DFT results

ScCuPb [P63mc] by GGA-PBEsol → N(E) within ~0.2 eV of EF 0.213 states/eV per atom, G_Hill 51.25 GPa, VRH-averaged elastic modulus E 128.2 GPa, C11 165.2 GPa, C12 73.84 GPa, C13 46.77 GPa
tetragonal Sr2RhCdN [P4/mmm], on the lattice of Sr2RhZnN by r²SCAN → N(E) within ~0.2 eV of EF 0.353 states/eV per atom, G_Hill 37.80 GPa, VRH-averaged elastic modulus E 97.39 GPa, C11 127.5 GPa, C12 17.82 GPa, C13 44.19 GPa
tetragonal Cu2NiSn [P4/mmm], -4.5% uniaxial strain along [110], other dimensions held by rMS-RPBEl → N(E) within ~0.2 eV of EF 0.404 states/eV per atom, average Fermi velocity 7.518 10⁵ m/s, total energy per atom referenced to zero strain 27.21 meV atom⁻¹, uniaxial tensile stress (negative in compression) -14.35 GPa
Y3Sc3RhPbSi [P-6] by MS2 (remark: doubtful: the average over energy may be far from the value at the Fermi level itself, and can even change the other way) → N(E) within ~0.2 eV of EF 1.016 states/eV per atom
tetragonal MoPd3Si2 [P4/mmm] by LDA → N(E) within ~0.2 eV of EF 0.629 states/eV per atom
trigonal Mo3Co2NiSi3 [P3m1] by BEEF-vdW → N(E) within ~0.2 eV of EF 0.652 states/eV per atom
tetragonal LaAuGa6 [P4/mmm], +3% biaxial strain in the (001) plane by vdW-DF3-opt2 → N(E) within ~0.2 eV of EF 0.304 states/eV per atom
VSe [P63/mmc], +1% biaxial strain in the (0001) plane by GGA-PBEsol (remark: not the ground state) → N(E) within ~0.2 eV of EF 0.881 states/eV per atom, average Fermi velocity 2.246 10⁵ m/s, spin polarization P close to the Fermi level 43.84 %, largest atomic spin magnetic moment 1.847 μB, total energy per atom referenced to zero strain 0.577 meV atom⁻¹, average in-plane stress (σxx + σyy)/2 (tensile > 0) 0.931 GPa
monoclinic CoPt2Al4 [C2/m] by GGA-PBEsol → N(E) within ~0.2 eV of EF 0.394 states/eV per atom
tetragonal ZrGaMg2 [I4/mmm], on the lattice of ZrGaAl2 by MS1 → N(E) within ~0.2 eV of EF 0.862 states/eV per atom, average Fermi velocity 3.791 10⁵ m/s
Ti5WRu4 [P4/mmm] by vdW-DF3-opt1 → N(E) within ~0.2 eV of EF 0.482 states/eV per atom
Nb [Pm-3n] by GGA-PBEsol → N(E) within ~0.2 eV of EF 1.442 states/eV per atom
tetragonal NbMoAl6 [P4/mmm], -4.5% uniaxial strain along [001] by GGA-PBEsol → N(E) within ~0.2 eV of EF 0.488 states/eV per atom, total energy per atom referenced to zero strain 24.90 meV atom⁻¹, uniaxial tensile stress (negative in compression) -11.84 GPa
tetragonal ZrHg2Sb [I-4m2], -1.6% biaxial strain in the (001) plane by HSE → N(E) within ~0.2 eV of EF 0.350 states/eV per atom, average Fermi velocity 6.127 10⁵ m/s, total energy per atom referenced to zero strain 6.532 meV atom⁻¹, average in-plane stress (σxx + σyy)/2 (tensile > 0) -2.741 GPa
Rb2CrCl2Br2 [I4/mmm], on the lattice of Rb2MgCl2Br2 by r²SCAN → N(E) within ~0.2 eV of EF 0.154 states/eV per atom, spin polarization P close to the Fermi level 100 %, largest atomic spin magnetic moment 3.819 μB
Pd4MnNi4 [I4/mmm] by HSE → N(E) within ~0.2 eV of EF 0.294 states/eV per atom, spin polarization P close to the Fermi level -30.71 %, largest atomic spin magnetic moment 4.178 μB
trigonal CrCl6 [P-31m] by r2SCAN+SOC → N(E) within ~0.2 eV of EF 0.856 states/eV per atom, largest atomic spin magnetic moment 2.274 μB, magnitude of the largest atomic orbital magnetic moment 0.019 μB
W3TaB4 [Amm2] by r²SCAN → N(E) within ~0.2 eV of EF 0.318 states/eV per atom
orthorhombic CoPd3 [Cmmm] by WC → N(E) within ~0.2 eV of EF 1.379 states/eV per atom, average Fermi velocity 2.573 10⁵ m/s, spin polarization P close to the Fermi level -65.54 %, largest atomic spin magnetic moment 2.081 μB; vs experimental value: CoPd3 (alloy, Fm-3m): ordered moment 2 μB (for Co, neutron diffuse scattering)
orthorhombic TaFe2B4 [Immm] by GGA-PBEsol → N(E) within ~0.2 eV of EF 0.577 states/eV per atom, spin polarization P close to the Fermi level -56.44 %, largest atomic spin magnetic moment 0.937 μB, spin-orbit-induced magnetic anisotropy energy (positive for an easy axis) 0.124 meV atom⁻¹, magneto-crystalline anisotropy energy (MAE) per volume (positive values favour an easy axis) 2.370 MJ/m³, mL (most magnetic element) 0.060 μB
orthorhombic Rh3AgCu2Al2 [Pmmm] by AM05 → N(E) within ~0.2 eV of EF 0.402 states/eV per atom
rhombohedral platinum [R-3m] by HSE → N(E) within ~0.2 eV of EF 1.128 states/eV per atom, average Fermi velocity 5.751 10⁵ m/s
tetragonal Co2Al3 [I4/mmm] by HSE → N(E) within ~0.2 eV of EF 0.197 states/eV per atom, spin polarization P close to the Fermi level 31.44 %, largest atomic spin magnetic moment 0.939 μB
trigonal Ti3MoCu2 [P-3m1] by r²SCAN → N(E) within ~0.2 eV of EF 1.066 states/eV per atom
Gd2AgZn [P4/mmm], +2% biaxial strain in the (001) plane by r²SCAN → N(E) within ~0.2 eV of EF 0.744 states/eV per atom, average Fermi velocity 3.593 10⁵ m/s, spin polarization P close to the Fermi level 21.18 %, largest atomic spin magnetic moment 6.952 μB, total energy per atom referenced to zero strain 4.587 meV atom⁻¹, average in-plane stress (σxx + σyy)/2 (tensile > 0) 1.529 GPa
MgScBi [P4/nmm] by HSE → N(E) within ~0.2 eV of EF 0.431 states/eV per atom
α-elemental tantalum by rev-vdW-DF2 → N(E) within ~0.2 eV of EF 1.361 states/eV per atom, average Fermi velocity 5.934 10⁵ m/s
tetragonal Cu5SnSi [P4/mmm], -3% uniaxial strain along [110] by PBEsol+D3 → N(E) within ~0.2 eV of EF 0.286 states/eV per atom
Ir3GaC [Pm-3m] by HSEsol+SOC → N(E) within ~0.2 eV of EF 0.155 states/eV per atom
trigonal Hf2VS2Se4 [P-3m1], +0.8% uniaxial strain along [0001] by GGA-PBEsol → N(E) within ~0.2 eV of EF 0.230 states/eV per atom, spin polarization P close to the Fermi level 76.84 %, largest atomic spin magnetic moment 1.493 μB
trigonal RhNiCuAl2 [P3m1], at 3 GPa by LDA → N(E) within ~0.2 eV of EF 0.465 states/eV per atom
tetragonal BaLaMn2S5 [P4/mmm], -0.75% biaxial strain in the (001) plane by vdW-DF-cx → N(E) within ~0.2 eV of EF 0.397 states/eV per atom, spin polarization P close to the Fermi level -11.44 %, largest atomic spin magnetic moment 3.742 μB